According to r²SCAN, with independent particles, tetragonal Ca2PdGa7 [#115] has an imaginary part of the film's refractive index at 193 nm of 2.19 and an index of refraction of the film at 193 nm of 0.84. At the r²SCAN+U level, tetragonal Sc2MoO6 [#136] shows an elastic shear modulus of 90 GPa and an E-modulus of 234 GPa. At the r²SCAN+rVV10 level, the (101) surface plane of β-VO(SO4) shows an ionization potential of 6.66 eV. According to r2SCAN, the (021) surface plane of monoclinic Li2RuO3 [#12] has an E_surf of 1.23 J m-2. According to Boltzmann equation in the hybrid HSE06, LiMgBN2 [I-4m2] has a κC/(κP + κC) at 300 K (phonon BTE, HSE06) of 0.52 %, a max/min LTC anisotropy at 300 K (DFT-HSE06 + BTE) of 1.21, a lowest directional lattice thermal conductivity at 300 K from the Boltzmann transport equation with HSE06 of 28.78 W/m-K, a mode-averaged relative phonon linewidth ⟨Γ/ω⟩ (HSE06 + BTE, 300 K) of 1.00 % and a κl,avg (HSE06, T = 300 K) of 32.9 W/m-K. At the Boltzmann equation in the hybrid HSE06 level, Lu2Hf2O7 [C2/m] shows a κC/(κP + κC) at 300 K (phonon BTE, HSE06) of 5.68 %, a max/min LTC anisotropy at 300 K (DFT-HSE06 + BTE) of 1.08, a lowest directional lattice thermal conductivity at 300 K from the Boltzmann transport equation with HSE06 of 5.30 W/m-K, a mode-averaged relative phonon linewidth ⟨Γ/ω⟩ (HSE06 + BTE, 300 K) of 3.09 %, a direction-averaged lattice thermal conductivity κ_lat at 300 K from the HSE06 phonon BTE of 5.47 W/m-K and a directionally averaged HSE06 κL at 300 K with 20 nm grains of 2.42 W/m-K. According to harmonic phonons (r²SCAN+U, with PBEsol+U's Born charges), CaCu3Ti4O12 [Im-3] (element: Cu) has a softest zone-centre optic mode frequency (r²SCAN+U, negative when imaginary) of 109 cm-1, a r2SCAN+U wavenumber of the highest optical mode at Γ excluding the non-analytical term of 738 cm-1, a lowest vibrational frequency among modes that double the unit cell (r2SCAN with Hubbard U, negative for an unstable mode) of 111 cm-1, a wavenumber of the largest imaginary mode at the r²SCAN+U level (written as negative, 0 if absent) of 0 cm-1, a highest r2SCAN+U phonon frequency of 769 cm-1 and a ⟨ωph⟩ (r2SCAN+U) of 360 cm-1. In the lab, CaCu3Ti4O12 (Im-3) shows a highest zone-centre phonon of 763.6 cm⁻¹ (powder, Raman scattering). According to r2SCAN, rammelsbergite (NiAs2) [Pnnm] has a cell volume per atom of 16.3 Å^3/atom. In the lab, it shows a volume of 16.29 Å³/atom (diffraction). According to linear response in r²SCAN, orthorhombic LaAg10Al2 [#69] has an electron-phonon coupling constant λ of 0.36. According to r2SCAN, rhombohedral Mg2GaSbO6 [#146] has a calculated minimum vertical gap between the valence and conduction bands of 3.60 eV. According to MPB, on r²SCAN with the gap of HSE06, LiTaO3 [Pnma] has a minimum waveguide pitch (two guides, λ = 532 nm) of 765 nm. At the r²SCAN+U level, Mg30FeVO32 [P4/mmm] (remark: the magnetic order is undecided) shows a net spin moment of 0.11 Bohr magnetons per atom. At the a learned potential, harmonic, on a structure that the potential relaxed and DFT didn't level, tetragonal IrIn5 [#140] shows a MLIP-predicted lowest ω_opt(Γ) (< 0 if imaginary) of 49 cm-1, a maximum phonon frequency at Γ from a machine-learned interatomic potential (no NAC) of 222 cm-1, a minimum phonon frequency over cell-doubling q-points with a machine-learned interatomic potential (negative values denote imaginary frequencies) of 30 cm-1, a wavenumber of the largest imaginary mode from a machine-learned force field (written as negative, 0 if absent) of 0 cm-1, a highest phonon wavenumber calculated with a machine-learning force field of 227 cm-1 and a mean phonon frequency ⟨ω⟩ (MLIP) of 105 cm-1. At the r2SCAN level, orthorhombic Hf2AlSi [#38] shows an elastic shear modulus of 80 GPa and an E-modulus of 202 GPa. According to PBEsol with the coupling to phonons, monoclinic NiPdSi2 [#11] has a linear specific heat coefficient of 3.71 mJ/(mol K²). According to r²SCAN+rVV10, rock-salt NbC [Fm-3m] has an elastic shear modulus of 218 GPa and an E-modulus of 532 GPa. When it is measured, the shear modulus is 188 GPa (B1, 300 K) and the Young's modulus is 580 GPa. According to phonons at Γ and the response to a field (r²SCAN+rVV10), CdBeSe2 [Pna21] has a static dielectric constant used in AMSET of 9.2 and a ħω_po of 29 meV. According to r2SCAN, Hf4MnZn3 [P4/mmm] has a density ρ of 11.66 g/cm^3, a formation energy with respect to competing phases of 21 meV atom⁻¹, a cohesive energy Ec of 4.34 eV/atom and a density of states at the Fermi level of 0.36 per eV per atom. At the r2SCAN level, the (100) surface of Zr7Te [Fm-3m] shows an E_surf of 1.46 J m-2. At the r2SCAN level, NbGa3 [I4/mmm] shows an enthalpy of formation of -0.35 eV/atom. At the r2SCAN level, the (105) surface plane of tetragonal Y2Ag3 [#139] shows an E_surf of 1.12 J m-2. According to r2SCAN, Gd2RhAl6Si4 [R-3m] has an enthalpy of formation of -0.52 eV/atom. According to HSE06 with spin-orbit coupling where it matters, at 300 K, cubic BAs [F-43m] has a m*_DOS,h (HSE06) of 0.55 m_e. According to r2SCAN, orthorhombic Gd3SbO7 [#63] has a density ρ of 7.77 g/cm^3, a formation energy with respect to competing phases of -62 meV atom⁻¹ and a cohesive energy Ec of 6.29 eV/atom.